DFT results

According to r2SCAN+U, orthorhombic TlMoF6 in Immm has a theoretical minimum direct band gap of 1.71 eV.
According to HSE, cubic perovskite lead metagermanate has a theoretical minimum direct band gap of 2.95 eV.
At the r²SCAN level, triclinic KBS2O8 in P1 shows a theoretical minimum direct band gap of 6.92 eV.
When YOF (R-3m) is measured, the band gap is 7.2 eV (powder). According to r²SCAN, orthorhombic YOF (yttrium oxyfluoride) in Imma has a theoretical minimum direct band gap of 3.94 eV.
When InAs0.50Sb0.50 (alloy, zinc blende, F-43m) is measured, the band gap is 0.11 eV (film, 5 K, magneto-infrared transmission). According to HSE06+D3, In2SbAs in I-42d has a theoretical minimum direct band gap of 0.54 eV, a density of 5.86 g/cc and an E_hull (compound itself excluded from the hull) of 11 meV per atom.
According to HSE, cubic RaTiS3 in Pm-3m has a theoretical minimum direct band gap of 0.67 eV.
In the lab, K2PtI6 (P4/mnc) shows an optical gap of 1.36 eV (powder). According to GGA-PBE, vacancy-ordered double perovskite potassium hexaiodoplatinate in Fm-3m has a theoretical minimum direct band gap of 0.43 eV.
At the HSE level, Rb2TlLuF6 in P21 shows a theoretical minimum direct band gap of 5.37 eV and a density of 5.36 g/cc.
At the r2SCAN+rVV10 level, monoclinic MgMnPN3 in Cc shows a theoretical minimum direct band gap of 2.23 eV.
According to r²SCAN, cubic Mn7O8 in Fm-3m has a theoretical minimum direct band gap of 1.04 eV.
At the HSE level, NaBeP in P63/mmc shows a theoretical minimum direct band gap of 2.62 eV.
According to HSE, rhombohedral TlO in R-3m has a theoretical minimum direct band gap of 1.00 eV.
According to r²SCAN, Na4Bi2HgO8 in P2/m has a theoretical minimum direct band gap of 1.23 eV.
According to GGA-PBE, IrPS in Pca21 has a theoretical minimum direct band gap of 2.37 eV.
According to HSE, SiH3(NH2) in Cmc21 has a theoretical minimum direct band gap of 6.07 eV.
Experimentally, LiFeO2 (cubic, Fm-3m) has a density of 4.368 g/cm³ (single crystal). According to HSE, γ-lithium iron(III) oxide has a theoretical minimum direct band gap of 3.56 eV and a density of 4.42 g/cc.
At the HSE level, Tl5Tm2Bi3Te10 in Cmcm (remark: 4f levels left out) shows a theoretical minimum direct band gap of 0.81 eV.
As measured, K2SiF6 (Fm-3m) has an optical gap of 9.6 eV (powder, 7.3 K, exciton peak in synchrotron VUV luminescence excitation spectrum). At the HSE level, cubic K2SiF6 in Fm-3m shows a theoretical minimum direct band gap of 9.93 eV.
According to HSE, rhombohedral TlHg3SbTe5 in R-3m has a theoretical minimum direct band gap of 0.96 eV.
At the HSE level, rhombohedral Pb2ZnWO6 (lead zinc tungstate) in R3 shows a theoretical minimum direct band gap of 3.94 eV.
At the r²SCAN level, tetragonal BeCO3 (beryllium carbonate) in P42/mbc shows a theoretical minimum direct band gap of 6.59 eV.
According to HSE, monoclinic LaZrPN4 in P21/m has a theoretical minimum direct band gap of 2.45 eV.
According to r2SCAN+U, monoclinic Li2CoO3 in C2/m has a theoretical minimum direct band gap of 1.56 eV.
At the HSE level, cubic Lu3Au3Sb4 in I-43d shows a theoretical minimum direct band gap of 1.20 eV.
At the HSE level, rhombohedral PbBeO3 in R-3c shows a theoretical minimum direct band gap of 2.18 eV.
According to GGA-PBE, monoclinic TlHg3O2F3 in Cm has a theoretical minimum direct band gap of 1.91 eV.
According to r2SCAN+U, Li4Fe3AlO8 in R-3m has a theoretical minimum direct band gap of 1.97 eV.
According to HSE, orthorhombic ordered K1.5Na0.5PdTe2 in Pmm2 has a theoretical minimum direct band gap of 1.69 eV.
According to GGA-PBE, orthorhombic K2NaAuTe2 in Ibam has a theoretical minimum direct band gap of 2.16 eV.
According to r²SCAN, monoclinic LiN3 (lithium azide) in C2/m has a theoretical minimum direct band gap of 4.62 eV.
According to r²SCAN, monoclinic RbPdAuCl4 in P21/c has a theoretical minimum direct band gap of 0.83 eV.
At the HSE level, monoclinic Li2SnSe3 in Cc shows a theoretical minimum direct band gap of 2.20 eV.